Calculated properties

Cu2NiSc3 [Cmmm, orthorhombic], -3% biaxial strain parallel to (001) | r2SCAN meta-GGA | computed E_gap: 0.00 eV
Rh3P2 [P-4m2, tetragonal] | optPBE-vdW | computed E_gap: 0.00 eV
K3F2Br [Immm, orthorhombic], +4.5% [100] uniaxial strain | r2SCAN+rVV10 | computed direct gap Eg,dir: 5.280 eV
Be3N2 [P6_3/mmc, hexagonal] | SCAN | average volume per atom: 6.8 Å3/atom; vs observed: Be3N2 (Ia-3): volume 6.75 Å³/atom (diffraction)
Ga4InAsP4 [R3m, rhombohedral] | r2SCAN meta-GGA | lowest ω_opt(Γ) (< 0 if imaginary): 48.89 cm⁻¹ | mean phonon thermal conductivity κph at a temperature of 300 K: 32.29 W/(m K) | lattice thermal conductivity perpendicular to the c axis at 300 K: 37.52 W/(m K) | directionally averaged lattice thermal conductivity at 300 K without isotope scattering: 33.32 W/(m K)
AgCuHf [I4mm, tetragonal] | PET-OMat-S (machine-learned potential) (remark: without LO-TO splitting) | highest Γ-point phonon frequency: 173 cm⁻¹
scheelite WCaO4, +1.5% (001) biaxial strain, out-of-plane dimension fixed | r2SCAN meta-GGA | energy relative to the unstrained structure: 3.719 meV atom⁻¹ | mean in-plane normal stress in the tension-positive convention: 2.915 GPa
stannite-type SnCdCu2Se4 | DFT-LDA | computed E_gap: 0.00 eV; vs observed: band gap 0.96 eV
Ru3PdAl4 [Pmmm] | DFT (PBEsol) | K0: 208 GPa
IrTa3 [Pm-3n, cubic] | HSE06 hybrid DFT (remark: doubtful: it includes the strain energy of another functional's geometry) | formation energy: -0.62 eV atom⁻¹
In3Ga2AlP6 [C222] | DFT (PBEsol) (remark: doubtful) | ε(0): 13.1
Ga4Au2Sc [R-3m, rhombohedral] | SevenNet-0 (machine-learned potential) (remark: doubtful: it relaxed to a cell whose proportions differ from the given one's by over 8%) | formation energy: -0.43 eV atom⁻¹
AlInCu2Ag2Ti2 [P-4m2, tetragonal] | HSE06 hybrid DFT | near-Fermi-level density of states (DOS, window half-width ≈ 0.2 eV): 0.378 states/eV per atom
ordered Hf0.75Ti0.25O2 [P-43m, cubic] | r2SCAN meta-GGA | formation energy: -3.65 eV atom⁻¹
Y3Ag3ZrTe8 [R-3m] | PET-OMAD-S (machine-learned potential) | formation energy: -0.82 eV atom⁻¹
NiIr2 [Immm, orthorhombic] | BEEF-vdW | average volume per atom: 13.5 Å3/atom
ZnSe [R3m, rhombohedral], +2% (0001) biaxial strain, out-of-plane dimension fixed | LC-ωPBE | computed direct gap Eg,dir: 6.940 eV | energy relative to the unstrained structure: 9.544 meV atom⁻¹ | mean in-plane normal stress in the tension-positive convention: 3.333 GPa; vs observed: unstrained ZnSe (F-43m): band gap 2.67 eV (300 K, direct)
AlB2 [P6/mmm, hexagonal] | DFT (PBEsol) | electrical resistivity at 300 K: 3.6 μΩ cm
SnAlGa4Ni6 [I4/mmm, tetragonal] | MACE-MPA-0 (machine-learned potential) | average volume per atom: 12.9 Å3/atom
WRuCoCu [Pmmm] | DFT (PBEsol) | average volume per atom: 12.5 Å3/atom
Al2CS [I-42d, tetragonal] | r2SCAN meta-GGA | computed direct gap Eg,dir: 2.067 eV
ordered Sc0.5In0.5N [P-4m2, tetragonal], +1.5% [001] uniaxial strain | HSE06 hybrid DFT | computed direct gap Eg,dir: 2.878 eV
AlZnAu2Mg [P3m1, trigonal] | HSE06 hybrid DFT | near-Fermi-level density of states (DOS, window half-width ≈ 0.2 eV): 0.228 states/eV per atom
ZnCd2HgSe4 [Cm] | LDA+U | computed E_gap: 0.20 eV
SnPb3MgS5 [R3m, rhombohedral], -2.4% [0001] uniaxial strain | HSE06 hybrid DFT | computed E_gap: 0.65 eV
Sr2LuPO6 [Fm-3m], started as R-3 | BEEF-vdW | total energy with respect to the Fm-3m structure: 0.00 meV atom⁻¹
Au2RuOs3Sc6 [I4mm, tetragonal] | r2SCAN meta-GGA | average volume per atom: 17.3 Å3/atom
LiCo6P4 [P-6m2] | r2SCAN meta-GGA | electrical resistivity at 300 K: 60.3 μΩ cm
AlAsSiO [P4/nmm, tetragonal] | DFT (PBEsol) | near-Fermi-level density of states (DOS, window half-width ≈ 0.2 eV): 0.251 states/eV per atom
rock-salt MgTe | DFT (PBEsol) | average volume per atom: 25.8 Å3/atom; vs observed: MgTe (P63mc): volume 32.42 Å³/atom (diffraction)
HfCdO3 [R-3, rhombohedral], lattice fixed to that of MgHfO3 | r2SCAN+D3(BJ) | computed direct gap Eg,dir: 4.337 eV
Ge3Si6C [Cm], +1.5% uniaxial strain along [001] | DFT (PBEsol) | energy relative to the unstrained structure: 2.478 meV atom⁻¹ | uniaxial stress σ (positive in tension): 2.829 GPa